Computed values

Formula & Space group & System & Functional & Result & measured \\
\hline
Al₂SeS & P-6m2, #187 & - & PBE+D3(BJ) & volume 23 Å³/atom & - \\
MgZn₂O₃ & P3m1, #156 & 6 GPa & mBJ & calculated band gap 3.1 eV & MgZn2O3 (alloy, P63mc): band gap 3.99 eV (film, optical transmission) \\
WMoO₄ & P-3m1, #164 & - & PBE+D3(BJ) & mean electron effective mass 0.65 m_e & - \\
WMo₃Te₈ & Imm2, #44 & (010) in-plane biaxial strain of -1.6% & rVV10 & calculated band gap 0.7 eV & - \\
AlB₂N₂P & P3m1, #156 & - & DFT-PBEsol & bulk modulus 213 GPa & - \\
SnC & Fm-3m & - & DFT-PBE & bulk modulus 134 GPa & - \\
TiSiO₄ (titanium orthosilicate) & Pmma, #51 & - & PBE+U & energy relative to the F-43m order 20.04 meV/atom & - \\
cubic Y2O3 & Ia-3 & - & DFT (r2SCAN) & volume 15 Å³/atom & volume 14.89 Å³/atom (diffraction) \\